Ba$_2$InO$_3$F (space group P4/nmm), -2% biaxial strain in the (001) plane by evGW@r2SCAN -> computed min. direct gap 5.353 eV
NaAlHfO4 (space group I-4), on the lattice of NaAlVO4 by DFT-LDA -> computed min. direct gap 4.593 eV
cubic cadmium(II) fluoride by r2SCAN+D3(BJ) -> computed min. direct gap 4.252 eV [observed: smallest direct gap = 8.4 eV]
CdZn$_2$Se$_3$ (space group P3m1), at 4.5 GPa by QSGW -> computed min. direct gap 2.651 eV
hexagonal Li3P (space group P63/mmc), at 9 GPa by TASK -> computed min. direct gap 3.050 eV
Sr$_2$BiNbO$_6$ (space group C2/m), on the lattice of Ba2BiNbO6 by HSE06 hybrid DFT -> computed min. direct gap 3.303 eV
ZrSi$_2$C$_3$ (space group Imm2), +3% uniaxial strain along [010], other dimensions held by HSE06 hybrid DFT -> computed min. direct gap 1.154 eV, strain energy E$_s$ 11.63 meV atom⁻¹, σ (uniaxial, tension positive) 10.03 GPa
Ag2ZnGeS4 (space group I-42m) by HSE06 hybrid DFT -> computed min. direct gap 1.734 eV [observed: band gap = 2.5 eV (tetragonal)]
ordered Mg$_{0.75}$Zn$_{0.25}$O (space group Pmmm), +1.2% biaxial strain in the (001) plane by HSE06 hybrid DFT -> computed min. direct gap 5.280 eV
MgB$_2$GeN$_4$ (space group I-42m), +2.4% uniaxial strain along [100] by HSE06 hybrid DFT -> computed min. direct gap 4.343 eV
AuCuAl2O4 (space group P-6m2) by HSE06 hybrid DFT -> computed min. direct gap 2.871 eV
Ba$_2$ReH$_7$ (space group Cm), -0.8% biaxial strain in the (001) plane by GLLB-SC -> computed min. direct gap 3.297 eV
Li$_4$AgAu$_3$Te$_4$ (space group C2/m) by r2SCAN meta-GGA (remark: doubtful: it relaxed to a cell whose proportions differ from the given one's by over 8%) -> computed min. direct gap 2.284 eV
CaHgI2 (space group R-3m, No. 166), +1.5% isotropic strain within the (11-20) plane by HSE06 hybrid DFT -> computed min. direct gap 4.160 eV
Ga$_2$AlPAs$_2$ (space group I-4m2) by DD-r2SCANH -> computed min. direct gap 2.249 eV
InAl4As2Sb3 (space group Cm), +2% uniaxial strain along [010], other dimensions held by CAM-B3LYP -> computed min. direct gap 4.263 eV